Simulation summary

| formula | space group | functional | result | experiment |
|---|---|---|---|---|
| MgCd₃Te₄ (magnesium cadmium telluride) | Amm2, No. 38 | HSE06 | theoretical least direct gap 1.90 eV; theoretical band gap with spin-orbit coupling 1.61 eV | - |
| Hg3TeS2 | Cc | HSE06 | theoretical least direct gap 0.09 eV; density 7.62 g/cm³; energy above competing phases 20 meV/atom | - |
| Y₃InO₆ (yttrium indium oxide) | R3̄, No. 148 | r2SCAN | theoretical least direct gap 4.42 eV | Y1.5In0.5O3 (alloy, Ia-3): band gap 4.7 eV (film, UV-vis transmission) |
| BaV₂N₄ (barium vanadium nitride) | P3̄1m, No. 162 | HSE06 | theoretical least direct gap 2.33 eV | - |
| pyrochlore Y2Hf2O7 | Fd-3m | HSE06 | theoretical least direct gap 4.80 eV | - |
| AsTeSe | C2/m, No. 12 | HSE06 | theoretical least direct gap 0.65 eV | - |
| AgCdAlTe₃ (silver cadmium aluminum telluride) | I4̄2d, No. 122 | HSE06 | theoretical least direct gap 1.74 eV; theoretical band gap with spin-orbit coupling 1.52 eV | - |
| ZrTi₂N₄ (zirconium titanium nitride) | Fd3̄m, No. 227 | HSE06 | theoretical least direct gap 1.55 eV; theoretical band gap with spin-orbit coupling 1.15 eV | - |
| 10H-carborundum | P3m1, No. 156 | HSE06 | theoretical least direct gap 4.12 eV | SiC (3C, F-43m): smallest direct gap 5.8 eV (X5v-X1c critical point transition, assigned with band calculation, reflectivity) |
| InGeTe | R-3m | HSE06 | theoretical least direct gap 0.19 eV; theoretical band gap with spin-orbit coupling 0.09 eV; density 5.29 g/cm³; energy above competing phases 38 meV/atom | - |
| TlSeS₂ | P1, No. 1 | HSE06 | theoretical least direct gap 1.82 eV; theoretical band gap with spin-orbit coupling 1.26 eV | - |
| MgZn3Te4 | I-42m | r²SCAN+rVV10 | theoretical least direct gap 2.01 eV | MgZn3Te4 (alloy, F-43m): band gap 2.4 eV (UV-vis-NIR transmittance) |
| X2-Y2SiO5 | C2/c | HSE06 | theoretical least direct gap 6.51 eV; theoretical band gap with spin-orbit coupling 6.51 eV | optical gap 6.69 eV (8 K) |
| CsHgSbSe3 | Cmc21 | HSE06 | theoretical least direct gap 1.85 eV; theoretical band gap with spin-orbit coupling 1.47 eV | CsHgSbSe3 (Cmcm): band gap 1.6 eV (powder, diffuse reflectance); CsHgSbSe3 (orthorhombic): band gap 1.65 eV |
| anti-Ruddlesden–Popper Ca₄As₂O | - | HSE06 | theoretical least direct gap 2.20 eV; theoretical band gap with spin-orbit coupling 1.84 eV | - |
| sodium zinc orthosilicate (Na₂ZnSiO₄) | Pc, No. 7 | HSE06 | theoretical least direct gap 5.37 eV | - |
| BiSe2 | C2/m | HSE06 | theoretical least direct gap 1.20 eV; theoretical band gap with spin-orbit coupling 0.65 eV | - |
| intermetallic KMgBi | P4/nmm, No. 129 | HSE06 | theoretical least direct gap 1.00 eV; theoretical band gap with spin-orbit coupling 0.39 eV | band gap 0.02 eV (single crystal, 5.2 K, scanning tunnelling spectroscopy) |
| NaCuTe (sodium copper telluride) | P4/nmm, No. 129 | HSE06 | theoretical least direct gap 1.64 eV; density 5.17 g/cm³; energy above competing phases 8 meV/atom | - |
| HgBeTe₂ (mercury beryllium telluride) | I4̄2d, No. 122 | HSE06 | theoretical least direct gap 1.89 eV; theoretical band gap with spin-orbit coupling 1.59 eV | - |
| PbGa₂O₅ (lead gallium oxide) | Cmcm, No. 63 | HSE06 | theoretical least direct gap 2.44 eV; theoretical band gap with spin-orbit coupling 2.20 eV | - |
| sulvanite VCu₃S₄ | P4̄3m, No. 215 | HSE06 | theoretical least direct gap 2.38 eV | - |
| Na₂Mg₃I₈ (sodium magnesium iodide) | R3̄m, No. 166 | HSE06 | theoretical least direct gap 4.22 eV | - |
| BT2 (BaTi₂O₅) | C2, No. 5 | HSE06 | theoretical least direct gap 4.32 eV; theoretical band gap with spin-orbit coupling 3.80 eV; density 5.11 g/cm³; energy above competing phases 18 meV/atom | band gap 3.4 eV (single crystal, optical absorption edge), density 5.2 g/cm³ (monoclinic, single crystal) |
| TaMgLaCaO₆ | Pc, No. 7 | HSE06 | theoretical least direct gap 5.97 eV; theoretical band gap with spin-orbit coupling 5.90 eV; density 6.47 g/cm³; energy above competing phases -16 meV/atom | - |
| BiMgO₃ (bismuth magnesium oxide) | R3, No. 146 | HSE06 | theoretical least direct gap 2.63 eV; theoretical band gap with spin-orbit coupling 1.98 eV | - |
| LaAgCdP2 | P3m1 | HSE06 | theoretical least direct gap 1.51 eV; theoretical band gap with spin-orbit coupling 1.15 eV | - |
| ZrSeS | P21/m | HSE06 | theoretical least direct gap 1.50 eV | - |
| silver metasilicate (Ag₂SiO₃) | P2₁2₁2₁, No. 19 | HSE06 | theoretical least direct gap 2.03 eV | - |
| Bi2SbS4Br | C2/m | HSE06 | theoretical least direct gap 1.10 eV | - |
| B-type yttrium sesquioxide | - | HSE06 | theoretical least direct gap 5.83 eV | Y2O3 (cubic, Ia-3): band gap 5.6 eV |
| rubidium lead trichloride (RbPbCl₃) | Pnma, No. 62 | HSE06 | theoretical least direct gap 4.41 eV | - |